{"formula": "Cd3Hg2S5", "sg": "R3m", "case": "-3% uniaxial strain along [0001]", "xc": "r2SCAN", "volume per atom [Å³ per atom]": 25}
{"formula": "BeS", "sg": "P42/mnm", "xc": "WC", "volume per atom [Å³ per atom]": 15}
{"formula": "ScZrSnN", "sg": "P-3m1", "xc": "HSE06", "volume per atom [Å³ per atom]": 17}
{"formula": "CaZn2Si2", "sg": "I4/mmm", "xc": "PBEsol+D3", "volume per atom [Å³ per atom]": 17}
{"formula": "Nb2Mn", "sg": "I4/mmm", "xc": "mBEEF", "volume per atom [Å³ per atom]": 15}
{"formula": "Cs3H2F", "sg": "Immm", "xc": "PBEsol", "volume per atom [Å³ per atom]": 29}
{"formula": "SnGe", "sg": "P63mc", "xc": "PET-MAD-S 1.6 (machine-learned potential)", "volume per atom [Å³ per atom]": 29}
{"formula": "La2AgAu", "sg": "R3m", "xc": "LAK", "volume per atom [Å³ per atom]": 33}
{"formula": "Cu3AsS4", "sg": "Pmn21", "xc": "MACE-MPA-0 (machine-learned potential)", "volume per atom [Å³ per atom]": 19, "expt.": "volume = 18.46 Å³/atom (diffraction)"}
{"formula": "ZnTe", "sg": "P6422", "case": "-1.2% biaxial strain in the (11-20) plane", "xc": "PBEsol", "volume per atom [Å³ per atom]": 25, "expt.": "unstrained ZnTe (F-43m): volume = 28.22 Å³/atom (diffraction)"}
{"formula": "FeSb2", "sg": "I4/mcm", "xc": "HSEsol", "volume per atom [Å³ per atom]": 20, "expt.": "FeSb2 (Pnnm): volume = 20.94 Å³/atom (diffraction)"}
{"formula": "Mn2Ge", "sg": "P63/mmc", "xc": "MS1", "remark": "doubtful", "volume per atom [Å³ per atom]": 13}